| Crystal | Space group | System | measured | Theory | Volume per atom [A^3/atom] |
|---|---|---|---|---|---|
| B3 BeTe | - | - | - | PBE+D3(BJ) | 22 |
| Mg3ZnO4 | I4/mmm | +1.2% biaxial strain in the (001) plane | - | PBEsol | 10 |
| TaP | P63/mmc | - | - | PBE | 16 |
| Al₂As₃B | I4̄m2, tetragonal | (110)-plane biaxial strain: -1% | - | PET-MAD-S 1.6 (machine-learned potential) | 19 |
| wurtzite SZn | - | (0001)-plane biaxial strain: +0.75% | unstrained SZn (P63mc): volume = 19.81 Å³/atom (diffraction) | PET-OMat-S (machine-learned potential) | 20 |
| O3-NaO₂Sc | - | (0001)-plane biaxial strain: +2% | unstrained NaO2Sc (R-3m): volume = 11.77 Å³/atom (diffraction) | r²SCAN | 12 |
| 3R-AlCuO₂ | - | +0.75% uniaxial strain parallel to [112̄0] | unstrained AlCuO2 (R-3m): volume = 10.04 Å³/atom (diffraction) | PBEsol | 10 |
| AlBAs2 | R3m | - | - | PBE | 19 |
| Br₂Ca | Fm3̄m, cubic | - | Br2Ca (Pnnm): volume = 32.74 Å³/atom (diffraction) | PET-OMat-S (machine-learned potential) | 31 |
| rock-salt HfN | Fm3̄m, cubic | - | volume = 11.53 Å³/atom (diffraction) | optB86b-vdW | 12 |
| α-Sn | Fd-3m | - | volume = 34.19 Å³/atom (diffraction) | GFN1-xTB (tight binding) | 34 |
| TeZn | - | - | volume = 28.22 Å³/atom (diffraction) | PET-OMAD-S (machine-learned potential) | 28 |
| Mo₂Ta | P3̄m1, trigonal | - | - | EAM (force field) | 16 |
| ordered Ge₀.₂₅Si₀.₇₅ | P3m1, trigonal | - | - | r²SCAN | 21 |
| ordered In₀.₅Ga₀.₅N | P3m1, trigonal | - | - | PBE | 14 |
| GaN₂Y | P3m1, trigonal | (0001)-plane biaxial strain: -2% | - | SevenNet-l3i5 (machine-learned potential) | 15 |
| Al₃AsSb₂ | P3m1, trigonal | - | - | LAK | 28 |
| rhombohedral FLaO | - | - | volume = 15.96 Å³/atom (diffraction) | PBEsol | 16 |
| delta-H₂Ti | - | - | volume = 7.25 Å³/atom (diffraction) | PBE | 7 |
| AlAuCu | F4̄3m, cubic | - | - | r²SCAN | 17 |
| epsilon-H₂Zr | I4/mmm, tetragonal | - | volume = 9.25 Å³/atom (diffraction) | PBEsol | 9 |
| rock-salt LaP | - | - | volume = 27.18 Å³/atom (diffraction) | PET-OMAD-S (machine-learned potential) | 27 |
| ordered Mg₀.₇₅Zn₀.₂₅F₂ | Immm, orthorhombic | - | - | PET-OMAD-S (machine-learned potential) | 11 |
| YScGaN3 | P3m1 | - | - | LAK | 12 |